Computed values

Crystal	Symmetry	Method	Remark	Volume [Å³/atom]	measured
monoclinic CdZn₂O₃	C2, #5	PBE	-	13.7	-
orthorhombic TiMn₂Sn	Ama2, #40	MACE-MPA-0 (machine-learned potential)	-	15.8	-
rocksalt ScN	Fm-3m, #225	WC	-	11.2	volume = 10.94 Å³/atom (diffraction)
tetragonal KMnP	P4/nmm, #129	SevenNet-0 (machine-learned potential)	not the ground state	25.6	volume = 22.77 Å³/atom (diffraction)
rhombohedral GaScAl₂O₆	R3, #146	PBE	-	9.9	-
orthorhombic Ta₂W₃	Fmmm, #69	PET-OMat-S (machine-learned potential)	-	16.9	-
hexagonal LiC₆	P6/mmm, #191	PBEsol	-	8.4	-
monoclinic CdHgIn₂Al₂O₈	Pm, #6	PBE	-	12.8	-